Calculated properties

Q: What does PET-OMat-S (machine-learned potential) give for SnBe2SiAs4 in I-4 (+0.8% isotropic strain within the (110) plane)?
A: The mean atomic volume is 21.3 Å3/atom.

Task: estimate the PET-OMat-S (machine-learned potential) result for CdZn3Mg2S2Se4 in P1 (-4.5% isotropic strain within the (100) plane).
Answer: mean atomic volume 23.0 Å3/atom

Q: What does r2SCAN+SOC give for SnPSe in Immm?
A: The mean atomic volume is 28.6 Å3/atom.

Q: What does GFN1-xTB (tight binding) give for Al2InPAs2 in Imm2?
A: The mean atomic volume is 22.8 Å3/atom.

Q: What does PET-OMat-S (machine-learned potential) give for Al4TaSc in F-43m?
A: The mean atomic volume is 16.8 Å3/atom.

Q: What does PBEsol+D3(BJ)-ATM give for Ca3PBr3 in Pm-3m?
A: The mean atomic volume is 26.8 Å3/atom.

In the lab, MgO (Fm-3m) shows a volume of 9.35 Å³/atom (300 K, diffraction).
Task: estimate the r²SCAN result for MgO (magnesium monoxide) in R3m.
Answer: mean atomic volume 11.9 Å3/atom

Task: estimate the LDA result for Pt2CuAl3 in P-3m1.
Answer: mean atomic volume 13.6 Å3/atom

Q: What does r2SCAN+D3(BJ) give for ZrNb2ReS8 in P3m1 (remark: doubtful)?
A: The mean atomic volume is 19.8 Å3/atom.

Q: What does r²SCAN give for Cd2GeTe4 in I-4?
A: The mean atomic volume is 33.8 Å3/atom.

Q: What does PET-OMAD-S (machine-learned potential) give for Ru2CaBGe2 in P4/mmm?
A: The mean atomic volume is 15.5 Å3/atom.

Experiment gives unstrained CuSiO3 (R-3) a volume of 15.50 Å³/atom (diffraction).
Q: What does r2SCAN+D3(BJ) give for CuSiO3 (copper(II) metasilicate) in Pmma (uniaxial [010] strain of -1.5%) (remark: not the ground state)?
A: The mean atomic volume is 11.2 Å3/atom.

Task: estimate the MS-PBEl result for K2LiNaS2 in C2.
Answer: mean atomic volume 27.8 Å3/atom

Task: estimate the LDA result for In3AgP2Se2 in P-4m2.
Answer: mean atomic volume 25.7 Å3/atom

Q: What does GFN1-xTB (tight binding) give for ordered Ge0.125Si0.875 in Cm (-0.8% isotropic strain within the (001) plane)?
A: The mean atomic volume is 22.1 Å3/atom.

Q: What does HSE06 give for Sr2AlSbO6 in I4/m?
A: The mean atomic volume is 11.7 Å3/atom.

Task: estimate the SevenNet-l3i5 (machine-learned potential) result for LuAlO3 in P-6m2.
Answer: mean atomic volume 14.2 Å3/atom

Q: What does HSE06 give for V3NbTa in Cm (pressurized to 3 GPa)?
A: The mean atomic volume is 14.9 Å3/atom.

Task: estimate the HSE06+D3 result for ordered Hf0.25Zr0.75Br2 in R3m.
Answer: mean atomic volume 24.9 Å3/atom

Q: What does optB88-vdW give for CoGe2 (cobalt digermanide) in Fm-3m?
A: The mean atomic volume is 15.2 Å3/atom.

Task: estimate the r²SCAN result for CaSr2O3 in P-3m1.
Answer: mean atomic volume 16.1 Å3/atom

Q: What does HSE06 give for NiPt2Ti in I-4m2?
A: The mean atomic volume is 13.9 Å3/atom.

When MgMoO4 (C2/m) is measured, the volume is 13.23 Å³/atom (293 K, diffraction).
Q: What does r²SCAN give for MgMoO4 (magnesium molybdate) in Cmcm?
A: The mean atomic volume is 13.0 Å3/atom.

Measurements on ZnLi2GeSe4 (Pc) find a volume of 23.15 Å³/atom (296 K, diffraction).
Task: estimate the optB88-vdW result for wurtz-kesterite ZnLi2GeSe4.
Answer: mean atomic volume 23.9 Å3/atom

Q: What does GFN1-xTB (tight binding) give for In7P6As in R3m?
A: The mean atomic volume is 26.8 Å3/atom.

Q: What does GAM give for AlTiCo10 in Imm2 (remark: doubtful)?
A: The mean atomic volume is 11.6 Å3/atom.

Task: estimate the BEEF-vdW result for Au3Ti in Fmmm.
Answer: mean atomic volume 17.8 Å3/atom

Q: What does r2SCAN+SOC give for Zn3Si in P63/mmc?
A: The mean atomic volume is 15.0 Å3/atom.

Q: What does MACE-MPA-0 (machine-learned potential) give for VBa2O4 in I4/mmm?
A: The mean atomic volume is 15.8 Å3/atom.

Task: estimate the PBEsol result for Al2InN3 in P3m1 (uniaxial [0001] strain of -1%).
Answer: mean atomic volume 12.0 Å3/atom

Q: What does r²SCAN give for Ga3Al3P2Sb4 in P3m1?
A: The mean atomic volume is 26.2 Å3/atom.

Task: estimate the WC result for Ca2LaLu in P4mm.
Answer: mean atomic volume 35.1 Å3/atom